Calculated properties

At the DFT (r2SCAN) level, intermetallic Mg3Y3Au2Cu (P31m) shows a length of lattice vector a of 7.598 Å and a unit-cell parameter c of 3.997 Å.

Experiment gives US2O9 (P-1) a = 6.478, b = 6.842, c = 8.001 Å (on the paper's own axes). At the DFT (PBEsol) level, US2O9 (P-1) shows a length of lattice vector a of 6.612 Å, a lattice parameter b of 6.878 Å and a unit-cell parameter c of 8.105 Å.

At the DFT (r2SCAN) level, Sc substituting for Ca in CaMgNiGe2 (I-4m2) (1 in 5) shows a length of lattice vector a of 4.060 Å, a unit-cell parameter c of 10.97 Å, an avg. dopant–NN distance (16 neighbors) of 3.240 Å and a change in cell volume per atom of -2.237 %.

According to DFT (r2SCAN), intermetallic PtNi3Al4 (I4/mmm) has a length of lattice vector a of 4.111 Å and a unit-cell parameter c of 23.61 Å.

At the DFT (r2SCAN) level, AuCuF6 (R-3) shows a length of lattice vector a of 5.260 Å.

According to DFT (r2SCAN), an Ir_Sn center in δ-SnAu (sublattice concentration 1/16) has a length of lattice vector a of 4.297 Å, a unit-cell parameter c of 5.652 Å, an avg. dopant–NN distance (6 neighbors) of 2.747 Å and a change in cell volume per atom of -1.759 %.

According to DFT (r2SCAN), AlInN2 (Cm) has a length of lattice vector a of 5.743 Å, a lattice parameter b of 3.316 Å, a unit-cell parameter c of 10.87 Å, a volumetric mass density of 5.447 g/cc, an average nearest-neighbor distance of 1.970 Å and a mean nearest-neighbour (NN) distance of indium for a coordination number of 4 of 2.115 Å.

At the DFT (r2SCAN) level, a Cd_Al center in AlGaPAs (Pmm2) (sublattice concentration 1/8) shows a length of lattice vector a of 3.943 Å, a lattice parameter b of 3.959 Å, a unit-cell parameter c of 5.591 Å, an avg. dopant–NN distance (4 neighbors) of 2.553 Å and a change in cell volume per atom of 1.238 %.

According to DFT (PBEsol), a (100)-cut slab of potassium sodium vanadium oxide (KNa2VO4) (around 14 Å in thickness, indices relative to the ordered structure's axes) has a length of lattice vector a of 5.728 Å, a lattice parameter b of 7.289 Å, an average nearest-neighbor distance of 1.973 Å and a thickness between the outermost atoms of 13.28 Å.

As measured, PuI3 (Cmcm) has a = 4.33 Å (powder, Debye-Scherrer X-ray diffraction, on the paper's own axes) and a density of 6.92 g/cm³. At the rVV10 level, PuI3 (Cmcm) shows a length of lattice vector a of 4.265 Å, a lattice parameter b of 14.09 Å, a unit-cell parameter c of 10.04 Å, a volumetric mass density of 6.876 g/cc, an average nearest-neighbor distance of 3.200 Å and a mean interlayer distance of 7.047 Å.

According to DFT (r2SCAN), an In_Sn center in NiAs-type SnPt (sublattice concentration 1/16) has a length of lattice vector a of 4.138 Å, a unit-cell parameter c of 5.485 Å, an avg. dopant–NN distance (6 neighbors) of 2.783 Å and a change in cell volume per atom of 0.012 %.

According to DFT (r2SCAN), a Ga_Zn center (next to 4 Te) in Zn4SeTe3 (Pmm2) (sublattice concentration 1/16) has a length of lattice vector a of 4.269 Å, a lattice parameter b of 8.530 Å, a unit-cell parameter c of 6.012 Å, an avg. dopant–NN distance (4 neighbors) of 2.738 Å and a change in cell volume per atom of 1.240 %.

At the DFT (r2SCAN) level, a Si_Sb center in B2PSb (R3m) (sublattice concentration 1/7) shows a length of lattice vector a of 3.424 Å, a unit-cell parameter c of 17.01 Å, an avg. dopant–NN distance (4 neighbors) of 2.030 Å and a change in cell volume per atom of -2.988 %.

Measurements on Ta2C (P-3m1) find a = 3.091 Å (α, hexagonal) and a density of 15.1 g/cm³ (298 K). At the DFT (r2SCAN) level, alpha-Ta2C (P-3m1) shows a length of lattice vector a of 3.111 Å, a unit-cell parameter c of 4.941 Å, a volumetric mass density of 14.99 g/cc, an average nearest-neighbor distance of 2.189 Å and a mean nearest-neighbour (NN) distance of tantalum for a coordination number of 3 of 2.189 Å.

According to DFT (r2SCAN), a two-dimensional crystal of CuC4N2H4Cl2 has a length of lattice vector a of 3.761 Å, a lattice parameter b of 6.773 Å and a thickness between the outermost atoms of 4.020 Å.

Experiment gives Fe (Fm-3m) a = 3.591 Å (diffraction). Experiment gives Fe (Im-3m) a density of 7870 kg/m³, or 7.87 g/cm³ (at STP). According to DFT (PBEsol), Fe (Fm-3m) (remark: doubtful) has a length of lattice vector a of 3.405 Å, a volumetric mass density of 9.396 g/cc, an average nearest-neighbor distance of 2.408 Å and a mean nearest-neighbour (NN) distance of iron for a coordination number of 12 of 2.408 Å.

According to DFT (PBEsol), lanthanum manganese germanide (LaMn3Ge2) (P6_3/mmc) has a length of lattice vector a of 4.033 Å, a unit-cell parameter c of 14.14 Å, a volumetric mass density of 7.483 g/cc, an average nearest-neighbor distance of 2.505 Å and a min. internuclear distance of 2.379 Å.

At the hybrid DFT (HSE06) level, indium aluminum sulfide (InAlS2) (Ima2) shows a length of lattice vector a of 6.863 Å, a lattice parameter b of 9.179 Å, a unit-cell parameter c of 6.129 Å, a volumetric mass density of 3.542 g/cc, an average nearest-neighbor distance of 2.399 Å and a min. internuclear distance of 2.225 Å.

According to DFT (r2SCAN), barium platinum sulfide (Ba8Pt3S) (R-3m) has a length of lattice vector a of 9.204 Å and a unit-cell parameter c of 22.85 Å.

At the DFT (r2SCAN) level, S substituting for O (site 1 of 3) in WPO5 (C2/c) (1 in 20) shows a length of lattice vector a of 7.064 Å, a lattice parameter b of 7.942 Å, a unit-cell parameter c of 7.265 Å, an avg. dopant–NN distance (2 neighbors) of 2.252 Å and a change in cell volume per atom of 0.373 %.

According to DFT (r2SCAN), In6NP4As (R3) has a length of lattice vector a of 7.066 Å and a unit-cell parameter c of 20.05 Å.

According to r2SCAN+rVV10, a Mn_Hf center (10-fold site) in hafnium telluride (Hf3Te2) (I4/mmm) (sublattice concentration 1/15) has a length of lattice vector a of 3.668 Å, a unit-cell parameter c of 18.12 Å, an avg. dopant–NN distance (10 neighbors) of 2.973 Å and a change in cell volume per atom of -1.698 %.

According to DFT (r2SCAN), SrLaAgSe3 (C2/m) has a length of lattice vector a of 18.83 Å, a lattice parameter b of 4.254 Å and a unit-cell parameter c of 8.712 Å.

At the hybrid DFT (HSE06) level, MgZn2O3 (Pmn21) shows a length of lattice vector a of 3.232 Å, a lattice parameter b of 9.673 Å, a unit-cell parameter c of 4.566 Å, a volumetric mass density of 4.723 g/cc, an average nearest-neighbor distance of 1.972 Å and a min. internuclear distance of 1.966 Å.

According to DFT (r2SCAN), titanium silicide (Ti2Si) (I4/mcm) has a length of lattice vector a of 6.133 Å and a unit-cell parameter c of 4.920 Å.

According to DFT (r2SCAN), a Si_Al center (next to 4 Sb) in Al2Ga4P3Sb3 (Cm) (16.7% Si substitution) has a length of lattice vector a of 13.47 Å, a lattice parameter b of 4.118 Å, a unit-cell parameter c of 11.58 Å, an avg. dopant–NN distance (4 neighbors) of 2.570 Å and a change in cell volume per atom of -0.443 %.

At the DFT (r2SCAN) level, In6N2P3As (P3m1) shows a length of lattice vector a of 3.985 Å and a unit-cell parameter c of 19.70 Å.

According to DFT (r2SCAN), a Pt_Rh center in intermetallic CrRh3 (Pm-3m) (8.33% Pt substitution) has a length of lattice vector a of 3.794 Å, an avg. dopant–NN distance (12 neighbors) of 2.697 Å and a change in cell volume per atom of 0.567 %.

According to DFT (PBEsol), a (0001) film of Ti2W3 (about 9 Å thick ({111} on the underlying cubic axes)) has a length of lattice vector a of 4.450 Å, an average nearest-neighbor distance of 2.610 Å and a thickness between the outermost atoms of 7.877 Å.

At the hybrid DFT (HSE06) level, cesium silver arsenide (Cs2AgAs) (Cmcm) shows a length of lattice vector a of 11.20 Å, a lattice parameter b of 8.257 Å, a unit-cell parameter c of 6.527 Å, a volumetric mass density of 4.937 g/cc, an average nearest-neighbor distance of 3.163 Å and a mean nearest-neighbour (NN) distance of silver for a coordination number of 2 of 2.549 Å.

According to DFT (r2SCAN), a Si_Ge center (site 2 of 2) in potassium sodium aluminum germanide (KNaAl2Ge2) (P4mm) (6.25% Si substitution) has a length of lattice vector a of 4.189 Å, a unit-cell parameter c of 8.111 Å, an avg. dopant–NN distance (4 neighbors) of 2.554 Å and a change in cell volume per atom of -0.198 %.

At the DFT (r2SCAN) level, Pt substituting for Pd (site 1 of 2) in MgPd2Cu (I4/mmm) (1 in 16) shows a length of lattice vector a of 4.240 Å, a unit-cell parameter c of 12.64 Å, an avg. dopant–NN distance (8 neighbors) of 2.641 Å and a change in cell volume per atom of 0.006 %.